Calculated properties

HSE06@PBE predicts that K2TaNbO6 in R3m has a computed band gap of 3.96 eV. Experimentally, KTa0.5Nb0.5O3 (alloy) has a band gap of 3.6 eV.

rSCAN gives cubic W3Re in Pm-3n a computed band gap of 0.00 eV. In experiments on W3Re (Pm-3n), the band gap is 0 eV (A15, a metal, no gap).

DFT-LDA predicts that a (110)-oriented slab of MgO (magnesium oxide) (about 7 Å thick, with zinc in place of the outermost magnesium) has a computed band gap of 1.03 eV.

r2SCAN+D3(BJ)-ATM predicts that hexagonal MgAu2Al (10-10) in P63/mmc (11.5 Å thick film) has a computed band gap of 0.00 eV.

GW (G0W0 from PBE) gives orthorhombic SiSeS in I212121 a computed band gap of 3.63 eV.

WC predicts that trigonal HgMg3S2Te2 (11-20) in P3m1 (10.8 Å thick film) has a computed band gap of 1.51 eV.

DFT (PBE) predicts that monoclinic Ru2PtNi (010) in Cm (4.0 Å thick film) has a computed band gap of 0.00 eV.

HSE06@PBE predicts that trigonal LaYO3 (lanthanum yttrium oxide) in P3m1 has a computed band gap of 5.92 eV.

DFT (PBE) predicts that cubic cadmium fluoride has a computed band gap of 2.92 eV. Experiment gives CdF2 (Fm-3m) a band gap of 8.0 eV (approximate).

HSEsol predicts that a 2D sheet of SnGeBi2Sb2Te8 has a computed band gap of 0.36 eV.

DFT (PBEsol) predicts that orthorhombic Ru2NiAl3 (010) in Cmmm (18.5 Å thick film) has a computed band gap of 0.00 eV.

DFT (PBE) predicts that orthorhombic InCl (indium(I) chloride) in Cmcm has a computed band gap of 1.19 eV.

r2SCAN meta-GGA gives rhombohedral HfNb2VC4 (11-20) in R3m (4.7 Å thick film) a computed band gap of 0.00 eV.

GLLB-SC gives a 2D sheet of α-germanium selenide in Pnma (thickness of 5 layers) a computed band gap of 1.49 eV. When GeSe (Pnma) is measured, the band gap is 1.26 eV (nanostructure, 4 layers, diffuse reflectance).

r2SCAN+D3(BJ)-ATM gives a (10-11)-oriented slab of NaNbO3 (sodium niobate) (≈9-Å-thick layer) a computed band gap of 4.30 eV.

GW (G0W0 from PBEsol) gives orthorhombic TlGaSeTe in Fmmm a computed band gap of 0.83 eV.